Computed values

| Crystal | Space group | System | Theory | Remark | Result | measured |
|---|---|---|---|---|---|---|
| orthorhombic tridymite (silicon dioxide) | No. 20 | - | DFT (PBE) | - | volume 16 Å3/atom | volume 15.08 Å³/atom (diffraction) |
| ScB5N6 | Amm2 | - | PET-OMAD-S+D3(BJ) (machine-learned potential) | - | volume 9 Å3/atom | - |
| Ag (elemental silver) | No. 166 | (11-20) facet, d_slab = 4.3 Å | DFT (r2SCAN) | - | vacuum work function 4.3 eV | Ag (Fm-3m): work function 4.7 eV (mean of literature values) |
| Na2AgSn | No. 194 | (10-10) facet, d_slab = 4.2 Å | DFT (PBE) | doubtful | density of states N(E) averaged over approximately EF ± 0.2 eV 0.403 states/eV per atom | - |
| PtSn4 | No. 68 | (110) facet, d_slab = 8.3 Å | DFT (PBE) | - | density of states N(E) averaged over approximately EF ± 0.2 eV 0.471 states/eV per atom | - |
| CuPt-type In0.5Ga0.5As | - | - | TPSS | doubtful: it includes the strain energy of another functional's geometry | ΔEf -0.2 eV/atom | - |
| α-quartz germanium oxide | No. 152 | neutral missing germanium atom, 27-atom simulation cell, Ge-rich chemical potentials | DFT (PBEsol) | - | formation energy 12.0 eV | - |
| LaSi2TaO8 | No. 119 | (100) facet, d_slab = 3.4 Å | DFT (PBEsol) | - | E_surf 0.9 J/m^2 | - |